Computed values

- monoclinic Pt2Ni2GeSi3 (Pm), -1.6% biaxial strain in the (010) plane: DFT-PBEsol cell volume per atom 13.6 A^3/atom
- cubic Sc4CN3 (Pm-3m): PET-OMat-S (machine-learned potential) cell volume per atom 11.8 A^3/atom
- 6H-SiC (P6_3mc), started as P63mc (form 2): DFT-r2SCAN (remark: doubtful: it includes the strain energy of another functional's geometry) E − E(P63mc, form 1) -0.19 meV/atom
- In2Ga2SbAs3 (R3m): PET-OMat-S (machine-learned potential) c44 23.53 GPa, VRH Poisson's ratio 0.281, empirically estimated Vickers hardness 3.651 GPa, longitudinal wave velocity of the polycrystalline aggregate 3.894 km/s, isotropic aggregate VS 2.149 km/s, Debye temperature from elastic constants 233.8 K
- orthorhombic LuNiSi3 (Cmmm): DFT-PBE cell volume per atom 15.9 A^3/atom
- monoclinic GeSi5 (C2/m), -1% uniaxial strain along [010]: Tersoff (force field) cell volume per atom 20.3 A^3/atom
- cubic CsRbPtI6 (F-43m), -1.6% biaxial strain in the (111) plane: DFT-PBEsol E(ε) − E(0) 1.807 meV/atom, mean in-plane stress σ∥ (positive = tensile) -0.474 GPa
- monoclinic Rb4NCl (C2/m), -3.6% biaxial strain in the (001) plane, other dimensions held: DFT-PBEsol E(ε) − E(0) 4.592 meV/atom, mean in-plane stress σ∥ (positive = tensile) -0.456 GPa
- hexagonal ScFeGe (P-62m), +0.5% biaxial strain in the (10-10) plane: DFT-PBE unit-cell parameter c 3.988 Å, density ρ 5.955 g/cc, mean distance to the closest neighbouring atom 2.586 Å, minimum distance from Ge to its nearest neighbors 2.469 Å, longest Ge bond length in the first coordination shell 2.781 Å, lattice strain Δd/d0 of the (10-10) planes -0.492 %; vs measured: unstrained ScFeGe (P-62m): c = 3.895 Å
- MnCoPtNi (Pmmm): DFT (LDA) net spin moment 1.19 μB per atom
- tetragonal Ni3Ag4 (I4/mmm): vdW-DF-C09 net spin moment 0.14 μB per atom
- Mg4Zn3O7 (R3m), +1% biaxial strain in the (0001) plane: PET-OMat-S+D3(BJ) (machine-learned potential) cell volume per atom 9.7 A^3/atom
- hexagonal Ti3Co3Ge2Si (P-62m): DFT-r2SCAN net spin moment 0.12 μB per atom
- NbW2MoS8 (P3m1), +1% biaxial strain in the (0001) plane: PBE+D3(BJ) lattice strain Δd/d0 of the (0001) planes -0.289 %
- orthorhombic NbMo3S8 (Imm2), +0.5% biaxial strain in the (001) plane: PBE+D3(BJ) longest Nb bond length in the first coordination shell 2.443 Å, lattice strain Δd/d0 of the (001) planes -0.139 %
- monoclinic Ti2ZrNbSi4 (Pm): DFT-PBE mean bond length between the Nb site and its 7 nearest neighbours 2.714 Å
- hexagonal HfSiC2 (P6_3mc): DFT-PBEsol cell volume per atom 13.0 A^3/atom
- PbSrSb4O12 (P-31m): SevenNet-l3i5 (machine-learned potential) c44 34.71 GPa
- cubic perovskite YAlO3: optB88-vdW directionally averaged hole effective mass (harmonic mean) 0.754 m_0, Hill shear modulus 146.2 GPa, aggregate Young's modulus Y (VRH) 356.7 GPa, c11 390.9 GPa, c12 122.6 GPa
- tetragonal Fe2SSe (P4/nmm), -3% biaxial strain in the (001) plane: PW91 (remark: doubtful) electronic density of states near the Fermi level (within about 0.2 eV) 0.706 states/eV per atom
- CO2 (P6422): HSE06@PBE calculated smallest direct gap 8.803 eV
- monoclinic Y2Sc3N5 (C2/m): MACE-MPA-0 (machine-learned potential) (remark: without LO-TO splitting) highest-frequency Γ mode without LO–TO splitting 608 cm^-1
- tetragonal Mg3ZnS2Se2 (I4/mmm), +2.25% uniaxial strain along [100]: MACE-MPA-0 (machine-learned potential) E(ε) − E(0) 2.957 meV/atom, σ_uniaxial (tensile > 0) 2.145 GPa
- trigonal Se (P3_121): vdW-DF-cx cell volume per atom 24.2 A^3/atom; vs measured: volume = 26.10 Å³/atom (diffraction)
- monoclinic Ga5AlN5P (Cm): DFT-PBE a-axis length 12.27 Å, cell parameter along the b axis 3.317 Å, unit-cell parameter c 7.923 Å, density ρ 5.108 g/cc, mean distance to the closest neighbouring atom 1.989 Å, interaxial angle β in the conventional cell 106.1 deg
- orthorhombic Li2In3Sn2Pb (Pmmm), -0.75% biaxial strain in the (001) plane: DFT-PBE a-axis length 4.499 Å, cell parameter along the b axis 4.681 Å, unit-cell parameter c 9.495 Å, density ρ 6.668 g/cc, mean distance to the closest neighbouring atom 3.233 Å, minimum distance from Pb to its nearest neighbors 3.246 Å
- Zr2HfO6 (P-3m1), at 2.5 GPa: AM05 directionally averaged hole effective mass (harmonic mean) 0.707 m_0
- orthorhombic Y3ScGa2N6 (Pmmm): DFT-r2SCAN calculated smallest direct gap 0.243 eV
- cubic Ba2ZrTiO6 (Fm-3m): DFT-PBE cell volume per atom 14.0 A^3/atom
- hexagonal Be (P6_3/mmc), -0.8% biaxial strain in the (0001) plane: PET-OMAD-S (machine-learned potential) cell volume per atom 7.7 A^3/atom; vs measured: unstrained Be (P63/mmc): volume = 8.11 Å³/atom (diffraction)
- tetragonal Ca3BN3 (P4/mmm), +1.5% uniaxial strain along [100]: DFT-PBEsol effective mass of electrons 0.35 m_0
- rhombohedral PbZnSSe (R3m): DFT-PBE bulk modulus 40 GPa